formula	space group	system	functional	remark	result	lab value
Yb2Ni2O7	Fd-3m	-	r2SCAN+U	the magnetic order is undecided	magnetization M 0.18 μ_B/atom	-
rock-salt SnS	Fm-3m	-	r2SCAN with spin-orbit coupling	-	E_inv (r2SCAN, negative for inverted bands) -0.64 eV	-
Fe2VO5	C2/c	transition: Néel	r2SCAN+U fit to orders, Monte Carlo	-	Néel temperature from energy mapping 264 K	-
NaAuS	P42/ncm	-	PBE	-	magnetization M 0.00 μ_B/atom	-
BaBe4PdN4	P4/mcc	-	r2SCAN+rVV10	-	D_calc 4.00 g/cm3; cohesive energy 4.90 eV per atom	-
Sr2Co2O5	Cmcm	-	r2SCAN+U	-	magnetization M 0.00 μ_B/atom	-
lead(II) iodide	Pnma	-	HSE06	-	calculated band-gap energy 2.96 eV	PbI2 (hexagonal, P-3m1): band gap = 2.3 eV (300 K, direct)
YCuAsP	P4/nmm	-	r2SCAN	-	magnetization M 0.00 μ_B/atom	-
Li2BaSi2N4	P2/m	-	HSE06	-	calculated direct gap E_g^dir 4.53 eV; D_calc 3.42 g/cm3	-
Mn5O2(BO3)2	C2	-	r2SCAN+U	-	magnetization M 0.00 μ_B/atom	-
CaGd2TlN	P4/mmm	-	r2SCAN	-	shear modulus μ 60.2 GPa; Young's modulus 143 GPa	-
ReTcO4	P2/c	-	r2SCAN	-	V/N 10.3 Å3/atom	-
Mg3Fe2H14	P-4	-	r2SCAN	-	D_calc 2.48 g/cm3; energy relative to competing phases 65 meV per atom; cohesive energy 2.64 eV per atom	-
Fe3Cr5O12	R3	-	r2SCAN	-	magnetization M 0.10 μ_B/atom	-
Li2PdF6	P-31m	-	r2SCAN+rVV10	-	magnetization M 0.00 μ_B/atom	-
LuIr2P2	I4/mmm	-	r2SCAN	-	magnetization M 0.00 μ_B/atom	-
YOCl	R-3m	-	r2SCAN+D4	-	D_calc 4.00 g/cm3; energy relative to competing phases -106 meV per atom	-
β-CsBiS2	-	-	HSEsol	-	calculated band-gap energy 2.32 eV	band gap = 1.43 eV (β, CsSbS2 type)
NdFeO3	R-3c	-	r2SCAN	-	heat of formation -2.72 eV per atom	NdFeO3 (Pnma): formation enthalpy = -1358 kJ/mol (298.15 K, solid-state electrochemical cells and DSC)
CsAg	Fm-3m	-	PBE	-	heat of formation 0.09 eV per atom	-
Ni2MnO6	P-31m	-	HSE06	-	calculated band-gap energy 2.38 eV	-
KMn2AsS	Cmcm	-	r2SCAN	-	V/N 23.1 Å3/atom	-
SrPt4Ge4	P42/nmc	-	r2SCAN	-	heat of formation -0.59 eV per atom	-
Mg2OF2	P-3m1	-	r2SCAN+rVV10	-	exfoliation energy per unit area 18.7 meV/Å²	-
Zr6Fe14Co8Zn	R3m	-	r2SCAN	-	D_calc 7.77 g/cm3; energy relative to competing phases 49 meV per atom; cohesive energy 4.97 eV per atom; electronic density of states at the Fermi level N(E_F) 0.75 per eV per atom	-
LiScGeO4	P4122	-	r2SCAN	-	magnetization M 0.00 μ_B/atom	-
NiCoPt2O6	R3	-	HSE06	-	heat of formation -0.89 eV per atom	-
Cs2ZrMo(CN)6	Fm-3m	-	r2SCAN	-	D_calc 3.16 g/cm3; cohesive energy 5.86 eV per atom	-
RhZn2	Fddd	-	r2SCAN	-	heat of formation -0.38 eV per atom	-
CsPaSe3	Pnma	-	r2SCAN+rVV10	-	magnetization M 0.00 μ_B/atom	-
LaMg2Ni	Cmcm	-	r2SCAN	-	V/N 22.3 Å3/atom	volume = 22.75 Å³/atom (diffraction)
cobalt(II) chromate	Cmcm	-	r2SCAN+U	-	current spin polarization along the optimal direction 0.0 %; largest altermagnetic band splitting 0.00 eV; mean altermagnetic band splitting 0.000 eV; energy of the lowest non-altermagnetic order relative to the lowest altermagnetic order -1.3 meV per magnetic atom	-